Fe3Ge2O8 (P21/c): theory against experiment

Volume. Calculations give 11.19 Å³/atom with r2SCAN+U. Measurements give 11.06 Å³/atom (diffraction).